D019 titanium trialuminide by r2SCAN -> Drude plasma frequency 4.5 eV, rms Fermi velocity 0.48 ×10⁶ m/s, density of states at the Fermi level for both spins 0.54 per eV per atom, EPC constant λ 0.42, electron–phonon transport coupling constant λ$_{tr}$ 0.44, λ$_{tr}$-weighted median phonon energy 26 meV
Rh$_2$SrGe$_2$ [I4/mmm, #139] by r2SCAN -> plasma frequency along the a axis 3.5 eV, ħω_p,c 4.9 eV
Zn$_4$MgSc$_3$ [I4/mmm, #139] by r2SCAN -> Drude plasma frequency 3.5 eV, rms Fermi velocity 0.46 ×10⁶ m/s, logarithmic average phonon frequency ω$_{log}$ 15 meV, ħω̄_2 19 meV, electron-phonon coupling constant λ times mean square phonon energy 100 meV², energy below which phonons contribute 50% of the EPC constant λ 14 meV
CuNiSr$_2$Sb$_2$ [P-6m2, #187] by PBEsol + spin-orbit coupling -> plasma frequency along the a axis 3.8 eV, ħω_p,c 0.68 eV
Sc$_3$S$_4$ [C2/m, #12] by r2SCAN -> Drude plasma frequency 3.2 eV, rms Fermi velocity 0.51 ×10⁶ m/s, logarithmic average phonon frequency ω$_{log}$ 25 meV, ħω̄_2 28 meV, electron-phonon coupling constant λ times mean square phonon energy 210 meV², energy below which phonons contribute 50% of the EPC constant λ 24 meV
Al$_4$IrGe [I4$_1$/amd, #141] by PBEsol + spin-orbit coupling -> plasma frequency along the a axis 4.5 eV, ħω_p,c 4.6 eV
Co$_3$VSc$_2$ [R-3m, #166] by r2SCAN -> Drude plasma frequency 4.3 eV, rms Fermi velocity 0.38 ×10⁶ m/s, density of states at the Fermi level for both spins 0.68 per eV per atom, EPC constant λ 0.30, electron–phonon transport coupling constant λ$_{tr}$ 0.30, λ$_{tr}$-weighted median phonon energy 25 meV
NiThSi [I4$_1$md, #109] by r2SCAN -> plasma frequency along the a axis 3.2 eV, ħω_p,c 2.7 eV
MoTaC [P4/nmm, #129] by PBEsol + spin-orbit coupling -> Drude plasma frequency 5.9 eV, rms Fermi velocity 0.51 ×10⁶ m/s, logarithmic average phonon frequency ω$_{log}$ 21 meV, ħω̄_2 34 meV, electron-phonon coupling constant λ times mean square phonon energy 1000 meV², energy below which phonons contribute 50% of the EPC constant λ 18 meV
PtBaSi$_3$ [I4mm, #107] by PBEsol + spin-orbit coupling -> Drude plasma frequency 4.3 eV, rms Fermi velocity 0.63 ×10⁶ m/s, density of states at the Fermi level for both spins 0.34 per eV per atom, EPC constant λ 0.46, electron–phonon transport coupling constant λ$_{tr}$ 0.44, λ$_{tr}$-weighted median phonon energy 25 meV [lab value: electron–phonon coupling constant = 0.5 (BaNiSn3 type)]
Ru (ruthenium) [P6$_3$/mmc, #194] by r2SCAN -> Drude plasma frequency 8.5 eV, rms Fermi velocity 0.60 ×10⁶ m/s, logarithmic average phonon frequency ω$_{log}$ 18 meV, ħω̄_2 20 meV, electron-phonon coupling constant λ times mean square phonon energy 350 meV², energy below which phonons contribute 50% of the EPC constant λ 18 meV
In$_4$PdSr [Cmcm, #63] by r2SCAN -> plasma frequency along the a axis 5.9 eV, b-axis plasma energy 4.2 eV, ħω_p,c 4.8 eV
Al$_8$PdSc$_2$ [P4/mmm, #123] by r2SCAN -> Drude plasma frequency 4.9 eV, rms Fermi velocity 0.74 ×10⁶ m/s, density of states at the Fermi level for both spins 0.29 per eV per atom, EPC constant λ 0.25, electron–phonon transport coupling constant λ$_{tr}$ 0.26, λ$_{tr}$-weighted median phonon energy 27 meV
CoScB$_4$ [Pbam, #55] by PBEsol -> Drude plasma frequency 2.9 eV, rms Fermi velocity 0.29 ×10⁶ m/s, density of states at the Fermi level for both spins 0.32 per eV per atom, EPC constant λ 0.35, electron–phonon transport coupling constant λ$_{tr}$ 0.35, λ$_{tr}$-weighted median phonon energy 51 meV
TaTi$_7$N$_8$ [Fm-3m, #225] by r2SCAN -> Drude plasma frequency 7.8 eV, rms Fermi velocity 0.74 ×10⁶ m/s, density of states at the Fermi level for both spins 0.41 per eV per atom, EPC constant λ 0.94, electron–phonon transport coupling constant λ$_{tr}$ 1.27, λ$_{tr}$-weighted median phonon energy 24 meV
Pd$_4$La$_3$Ge$_4$ [Immm, #71] by r2SCAN -> Drude plasma frequency 3.4 eV, rms Fermi velocity 0.37 ×10⁶ m/s, density of states at the Fermi level for both spins 0.70 per eV per atom, EPC constant λ 0.83, electron–phonon transport coupling constant λ$_{tr}$ 0.89, λ$_{tr}$-weighted median phonon energy 9.3 meV [lab value: electron–phonon coupling constant = 0.55 (polycrystal, by McMillan's formula, McMillan formula from Tc and calorimetric Debye temperature)]
AlCo$_3$ [Fm-3m, #225] by PBEsol -> plasma frequency of the majority-spin carriers 5.3 eV, N(E$_F$) for majority spin 0.21 per eV per atom, electron-phonon coupling strength in the majority-spin channel 0.20, spin-resolved λ$_{tr}$ for the majority channel 0.22, ω$_p$ for minority-spin electrons 2.1 eV, minority-spin density of states at the Fermi level 0.95 per eV per atom
Zn$_2$PtMg [I4/mmm, #139] by PBEsol + spin-orbit coupling -> Drude plasma frequency 6.4 eV, rms Fermi velocity 1.00 ×10⁶ m/s, density of states at the Fermi level for both spins 0.23 per eV per atom, EPC constant λ 0.27, electron–phonon transport coupling constant λ$_{tr}$ 0.28, λ$_{tr}$-weighted median phonon energy 10 meV
Heusler InAu$_2$Ho by r2SCAN -> Drude plasma frequency 6.5 eV, rms Fermi velocity 0.94 ×10⁶ m/s, density of states at the Fermi level for both spins 0.38 per eV per atom, EPC constant λ 0.68, electron–phonon transport coupling constant λ$_{tr}$ 0.69, λ$_{tr}$-weighted median phonon energy 5.4 meV
Zr$_6$C$_5$O [C2/m, #12] by r2SCAN -> Drude plasma frequency 4.8 eV, rms Fermi velocity 0.74 ×10⁶ m/s, density of states at the Fermi level for both spins 0.21 per eV per atom, EPC constant λ 0.37, electron–phonon transport coupling constant λ$_{tr}$ 0.42, λ$_{tr}$-weighted median phonon energy 43 meV
Rh6SnSb [Fm-3m] by r2SCAN -> Drude plasma frequency 3.8 eV, rms Fermi velocity 0.32 ×10⁶ m/s, density of states at the Fermi level for both spins 0.85 per eV per atom, EPC constant λ 0.46, electron–phonon transport coupling constant λ$_{tr}$ 0.44, λ$_{tr}$-weighted median phonon energy 16 meV
SrMg2Pt [Cmcm] by PBEsol + spin-orbit coupling -> Drude plasma frequency 3.7 eV, rms Fermi velocity 0.50 ×10⁶ m/s, logarithmic average phonon frequency ω$_{log}$ 12 meV, ħω̄_2 17 meV, electron-phonon coupling constant λ times mean square phonon energy 74 meV², energy below which phonons contribute 50% of the EPC constant λ 11 meV
Ti2ZnGa3 [Cmmm] by r2SCAN -> Drude plasma frequency 4.5 eV, rms Fermi velocity 0.52 ×10⁶ m/s, logarithmic average phonon frequency ω$_{log}$ 22 meV, ħω̄_2 26 meV, electron-phonon coupling constant λ times mean square phonon energy 160 meV², energy below which phonons contribute 50% of the EPC constant λ 22 meV
LaAuAl3 [I4mm] by r2SCAN -> plasma frequency along the a axis 4.3 eV, ħω_p,c 4.0 eV
CuAu-type IrNb by PBEsol + spin-orbit coupling -> Drude plasma frequency 7.7 eV, rms Fermi velocity 0.65 ×10⁶ m/s, density of states at the Fermi level for both spins 0.81 per eV per atom, EPC constant λ 0.88, electron–phonon transport coupling constant λ$_{tr}$ 0.92, λ$_{tr}$-weighted median phonon energy 13 meV
W$_3$Ta [P4/mmm, #123] by PBEsol + spin-orbit coupling -> Drude plasma frequency 6.6 eV, rms Fermi velocity 0.83 ×10⁶ m/s, density of states at the Fermi level for both spins 0.39 per eV per atom, EPC constant λ 0.18, electron–phonon transport coupling constant λ$_{tr}$ 0.18, λ$_{tr}$-weighted median phonon energy 20 meV
CaPd5As2 [Immm] by r2SCAN -> Drude plasma frequency 3.4 eV, rms Fermi velocity 0.31 ×10⁶ m/s, logarithmic average phonon frequency ω$_{log}$ 10 meV, ħω̄_2 13 meV, electron-phonon coupling constant λ times mean square phonon energy 150 meV², energy below which phonons contribute 50% of the EPC constant λ 9.6 meV
MgPd5Zn2 [I4/mmm] by r2SCAN -> Drude plasma frequency 4.1 eV, rms Fermi velocity 0.73 ×10⁶ m/s, logarithmic average phonon frequency ω$_{log}$ 13 meV, ħω̄_2 17 meV, electron-phonon coupling constant λ times mean square phonon energy 29 meV², energy below which phonons contribute 50% of the EPC constant λ 14 meV
Al$_3$Ga$_2$Ba$_3$ [P6$_3$/mmc, #194] by r2SCAN -> Drude plasma frequency 2.7 eV, rms Fermi velocity 0.40 ×10⁶ m/s, logarithmic average phonon frequency ω$_{log}$ 12 meV, ħω̄_2 16 meV, electron-phonon coupling constant λ times mean square phonon energy 160 meV², energy below which phonons contribute 50% of the EPC constant λ 12 meV
YRh4B4 [P42/nmc] by r2SCAN -> Drude plasma frequency 3.8 eV, rms Fermi velocity 0.36 ×10⁶ m/s, logarithmic average phonon frequency ω$_{log}$ 19 meV, ħω̄_2 29 meV, electron-phonon coupling constant λ times mean square phonon energy 850 meV², energy below which phonons contribute 50% of the EPC constant λ 15 meV
SnPdTb [Pnma, #62] by r2SCAN -> Drude plasma frequency 3.8 eV, rms Fermi velocity 0.52 ×10⁶ m/s, density of states at the Fermi level for both spins 0.44 per eV per atom, EPC constant λ 0.47, electron–phonon transport coupling constant λ$_{tr}$ 0.49, λ$_{tr}$-weighted median phonon energy 9.4 meV
SnLa$_3$Te$_2$ [Immm, #71] by PBEsol + spin-orbit coupling -> plasma frequency along the a axis 2.9 eV, b-axis plasma energy 3.3 eV, ħω_p,c 3.1 eV